| compound | space group | case | theory | calculated energy band gap [eV] | measured |
|---|---|---|---|---|---|
| Y4Al4Ge3Si | Amm2 | +2% biaxial strain in the (001) plane | PBEsol | 0.00 | - |
| RuWCrN3 | P3m1 | - | PBEsol | 0.00 | - |
| CsRbHfF6 | P3m1 | - | PBE | 7.47 | - |
| Cd3ZnO4 | P-1 | C2/m order | PBE0 | 1.69 | Cd3ZnO4 (alloy, Fm-3m): optical gap 2.8 eV |
| Al2Hf2O7 | C2/m | - | HSE06@PBE | 5.41 | - |
| Fe9Pt2Ni | P4/mmm | - | r2SCAN | 0.00 | - |
| NaMgBO3 | C2/c | - | PBEsol | 3.70 | - |
| 4H-PbI2 | - | - | PBE0 | 3.52 | PbI2 (P63mc): band gap 2.39 eV (film, differential reflectance) |
| L10 PdZn | - | -2% uniaxial strain along [100] | PW91 | 0.00 | - |
| MgZnO2 | R3m | - | PBE | 1.73 | Mg0.5Zn0.5O (alloy): band gap 4.5 eV (film) |
| MgZnSe2 | R-3m | - | PBEsol | 0.26 | - |
| α-quartz SiO2 | P3221 | at 1.5 GPa | HSE06@PBE | 8.00 | SiO2 (quartz, P3121) at ambient pressure: band gap 9.0 eV (approximate) |
| Zr2PtNiGe2 | P-4m2 | - | r2SCAN+rVV10 | 0.49 | - |
| Pd4ZnPb | P-6m2 | - | PBE | 0.00 | - |
| NaSbBr2Cl2 | Pm | - | PBE0@PBE | 3.27 | - |
| Al3PAs2 | P3m1 | at 2 GPa | LDA (VWN) | 1.24 | - |